Simulation summary

Compound, Space group, Case, Functional, Remark, Highest phonon wavenumber at q = 0 (without LO–TO splitting) [cm⁻¹], expt.
phenacite-type trigermanium tetranitride, -, -, r2SCAN meta-GGA, without LO-TO splitting, 916, "Ge3N4 (Fd-3m): highest zone-centre phonon 856 cm⁻¹ (powder, Raman spectroscopy)"
CoPtSi2, Pmn2_1, -, SevenNet-l3i5 (machine-learned potential), without LO-TO splitting, 395, -
HfSSe, P3m1, shear strain of +4.5% between the [1-100] and [11-20] directions, PBE+D3(BJ), without LO-TO splitting, 305, -
Ru6Rh7Co, P3m1, -, MACE-MPA-0 (machine-learned potential), without LO-TO splitting, 252, -
LiCdPO4, I-4, ε_biax = +1.6% in the (110) plane, DFT (PBE), without LO-TO splitting, 959, -
YCl3, -, "sheet, +1.5% biaxial strain in its plane", DFT (PBE), without LO-TO splitting, 293, -
NiPd3, Pm-3m, -, EAM (force field), without LO-TO splitting, 228, -
HfSn2SiO8, Cmm2, -, DFT (PBEsol), without LO-TO splitting, 805, -
MgCd2Hg3Se6, P3m1, -, SevenNet-l3i5 (machine-learned potential), without LO-TO splitting, 259, -
Ge3SSe2, I4/mmm, -, DFT (PBE), without LO-TO splitting, 168, -
InGa3P3Sb, Pmm2, -, GFN1-xTB (tight binding), without LO-TO splitting, 344, -
cubic Ba2BiTaO6, -, [001] axis strained uniaxially by -1.5%, PET-MAD-S 1.6+D3(BJ) (machine-learned potential), without LO-TO splitting, 802, -
PtSSe, -, two-dimensional (2D) nanosheet, GFN1-xTB (tight binding), without LO-TO splitting, 298, -
La2YSc3O9, P3m1, -, MACE-MPA-0 (machine-learned potential), without LO-TO splitting, 607, -
copper(I) gallium oxide, P3m1, -, DFT (PBE), without LO-TO splitting, 546, "CuGaO2 (rhombohedral delafossite, R-3m): highest zone-centre phonon 729 cm⁻¹ (Raman spectroscopy)"
SnGe, C2/m, -, PET-OMat-S (machine-learned potential), without LO-TO splitting, 165, -